Calculated properties

Calculations on NiB (Cmcm) with DFT (LDA) yield an E_f of -0.30 eV atom⁻¹. Experimentally, it has a formation enthalpy of -46 kJ/mol (quoted from thermochemical reference data).
Calculations on Pd6CuAg2Zn3 (P-1, #2) with SG4 yield an E_f of -0.24 eV atom⁻¹.
With DFT-PBEsol, we obtain for BaS3 (Aea2, #41) (+1.2% uniaxial strain along [010]) (remark: without LO-TO splitting) a top zone-centre optical mode of 470 cm^-1.
Calculations on Al5NAs4 (Imm2, #44) with DFT-r2SCAN yield a mean atomic volume of 19.8 Å3/atom.
Calculations on Si5Sn (I-4m2, #119) with DFT-PBEsol (remark: doubtful: the gap is so narrow that the bands may be inverted) yield a hole effective mass (harmonic mean over directions) of 0.183 m₀.
Calculations on AuGaSe2 (P4_2/m, #84) with DFT-r2SCAN yield a static εr of 6.1.
Calculations on ZrTiGe2O8 (Immm, #71) (at 2.5 GPa) with PET-OMat-S (machine-learned potential) yield a lowest Γ-point phonon frequency excluding acoustic modes (imaginary reported as negative) of 38.60 cm^-1.
With DFT-r2SCAN, we obtain for Cs2KLa3Te6 (C2/m, #12) a lattice parameter a of 8.242 Å, a b of 14.27 Å, a cell length c of 9.131 Å, a theoretical density of 4.822 g/cc, an average nearest-neighbour interatomic distance of 3.379 Å and a cell angle beta (conventional cell) of 107.5 °.
With DFT-PBEsol, we obtain for MgAl2GeN4 (I-42m, #121) a bulk modulus B of 180 GPa.
Calculations on Cs5AgBr4 (I4/mmm, #139) with r²SCAN-L yield a hole effective mass (harmonic mean over directions) of 0.753 m₀.
With AM05, we obtain for WRh2 (Cmcm) an E_f of -0.27 eV atom⁻¹.
Calculations on Na3SbS4 (I-43m) with r²SCANh yield a calculated min. direct gap of 3.172 eV.
With LAK, we obtain for CsSbO2 (C2/c, #15) (remark: doubtful: it includes the strain energy of another functional's geometry) an E_f of -1.75 eV atom⁻¹.
With DFT-PBEsol, we obtain for WCo2 (Immm, #71) a magnetization M of 0.27 Bohr magnetons per atom.
With HSE12s+SOC, we obtain for Ta2Se3 (P2_1/m, #11) (+2.4% biaxial strain in the (100) plane, other dimensions held) a DOS within ~0.2 eV of EF of 0.291 states/eV per atom.
With HISS, we obtain for IrCuAl4 (C2/m) a mean atomic volume of 14.1 Å3/atom.
Calculations on MoGeSi (C2/c) (on the lattice of TiGeSi) with mBEEF yield a calculated bandgap of 0.00 eV.
With DFT (LDA), we obtain for K2SrSnTe4 (I-42m, #121) (+0.75% uniaxial strain along [100]) a calculated bandgap of 0.75 eV.
Calculations on ZnTiN2 (I-42d) with DFT-PBEsol yield an average electron effective mass of 0.70 m₀.
Calculations on Sr3Al2SnGe (Imm2) with DFT-r2SCAN yield a mean atomic volume of 30.1 Å3/atom.
With GW (G0W0@r²SCAN), we obtain for HfGe4SiN8 (R3m, #160) a calculated min. direct gap of 2.645 eV.
With MS0, we obtain for half-Heusler MgAuSn (F-43m, #216) an E_f of -0.60 eV atom⁻¹.
Calculations on Pb2Sn2CdTe5 (P3m1, #156) with BLYP yield a lowest Γ-point phonon frequency excluding acoustic modes (imaginary reported as negative) of 12.66 cm^-1.
Calculations on KDyTe2 (R-3m) with SevenNet-l3i5 (machine-learned potential) yield an E_f of -1.42 eV atom⁻¹.
Calculations on CdZn3SeTeS2 (Pmm2, #25) with PET-OMat-S (machine-learned potential) yield an E_f of -0.64 eV atom⁻¹.
Calculations on LiRuSb2O6 (R3, #146) with DFT-PBEsol (remark: doubtful) yield a DOS within ~0.2 eV of EF of 0.493 states/eV per atom.
Calculations on W2RuAg (Cmmm, #65) with LDA (VWN) (remark: doubtful) yield an average Fermi velocity of 4.546 10⁵ m/s.
Calculations on Cd3HgZn2Te5Se (Cm, #8) with DFT-PBEsol yield a longitudinal sound velocity vl (polycrystalline) of 3.307 km s⁻¹, a polycrystalline shear wave velocity of 1.649 km s⁻¹ and a θD from elastic constants of 175.4 K.
With DFT-PBEsol, we obtain for WMnFeAl (F-43m, #216) (+2% biaxial strain in the (001) plane) a mean atomic volume of 12.5 Å3/atom.
With SevenNet-0 (machine-learned potential), we obtain for Mg2YRu2 (I4/mmm, #139) a bulk modulus B of 94 GPa.
With DFT-r2SCAN, we obtain for AgPbInS3 (Cm) a theoretical density of 5.359 g/cc, an average nearest-neighbour interatomic distance of 2.534 Å, a lattice parameter a of 13.06 Å, a b of 4.075 Å, a cell length c of 6.550 Å and a cell angle beta (conventional cell) of 110.8 °.
With PET-OMat-S (machine-learned potential), we obtain for SrIn3 (R-3m, #166) (remark: doubtful: it relaxed to a cell whose proportions differ from the given one's by over 8%; without LO-TO splitting) a top zone-centre optical mode of 125 cm^-1.